[rev-vdW-DF2] HfSiC₂ (R3m), (0001)-plane biaxial strain: +2%, cell clamped out of plane: energy relative to the unstrained cell = 11.78 meV/atom, mean in-plane stress, positive in tension = 6.847 GPa
[r²SCAN] LaFeSi (lanthanum iron silicide) (P4/nmm): volume = 20.1 Å³/atom
[MACE-MPA-0 (machine-learned potential)] LiCuH₂ (lithium copper hydride) (P6₃/mmc) (remark: without LO-TO splitting): top optical phonon = 1116 cm-1
[HSEsol] Zr4SeTe7 (P3m1): calculated band gap = 0.00 eV
[TASK] Y₂CdSe₄ (yttrium cadmium selenide) (Fd-3m): mean electron mass = 0.23 m_e
[GGA-PBE] SnGe4C (P3m1) (remark: without LO-TO splitting): top optical phonon = 588 cm-1
[PBE+D3(BJ)] Sb₂Se₂Te (R-3m), biaxially strained by +1% in the (0001) plane: strain normal to the (0001) plane = -1.084 %
[GGA-PBEsol] SrCaTiSnO6 (I-4), -1.5% biaxial strain in the (100) plane (remark: doubtful): mean electron mass = 0.73 m_e
[GGA-PBEsol] FeLi3 (Pm-3m): net moment = 0.61 μB/atom
[GGA-PBEsol] B1 AgF: volume = 14.5 Å³/atom; vs measured: volume 14.89 Å³/atom (diffraction)
[SevenNet-0 (machine-learned potential)] Ni-W compound NiW₂ (Fm-3m): volume = 15.8 Å³/atom
[SCAN] PdPtSe₂S₂, 2D slab, uniaxial ε = +1.5% along the shortest lattice translation: electron affinity = 4.16 eV
[PW91] hcp Cd (P63/mmc), at 4.5 GPa (remark: doubtful: the cell may not be fully relaxed): density of states within about 0.2 eV of the Fermi level = 0.294 states/eV per atom, mean Fermi velocity = 11.40 10⁵ m/s
[GW (G0W0 from PBE)] CsSnClI₂ (Pmmm): calculated smallest direct gap = 2.747 eV
[PET-OMat-S (machine-learned potential)] ordered AlP₀.₅Sb₀.₅ (R3m) (remark: without LO-TO splitting): top optical phonon = 405 cm-1
[PBE+U] Ag₄Fe₂O₅ (silver iron oxide) (Fddd): net moment = 0.00 μB/atom
[optB88-vdW] FeS (iron sulfide), 2D slab, -1.5% in-plane uniaxial strain perpendicular to the shortest lattice vector: work function = 4.89 eV
[PET-OMat-S (machine-learned potential)] ordered Hf₀.₅Zr₀.₅O₂ (Cmmm), +0.8% [001] uniaxial strain: energy relative to the unstrained cell = 0.950 meV/atom, uniaxial stress, positive in tension = 2.867 GPa
[PBE+D4] MgGaAlO4 (Imma), -0.8% uniaxial strain along [100]: hole mass (harmonic mean over directions) = 1.655 m_e
[GGA-PBE] MoReS₄ (molybdenum rhenium sulfide), 2D slab, strained +0.8% along both in-plane axes: work function = 4.48 eV
[HSE06@PBE] ordered W₀.₅Mo₀.₅Te₂, 2D slab, +0.75% in-plane uniaxial strain perpendicular to the shortest lattice vector: calculated smallest direct gap = 1.648 eV
[GGA-PBE] FePdB₂ (iron palladium boride) (Amm2), biaxially strained by +2.4% in the (001) plane: net moment = 0.36 μB/atom
[PBE+U] La₄CdOS₆ (P6₃mc) (remark: doubtful): hole mass (harmonic mean over directions) = 0.893 m_e
[MACE-MPA-0 (machine-learned potential)] Co-Ti-Ag compound Co₂TiAg (Pmm2): volume = 14.1 Å³/atom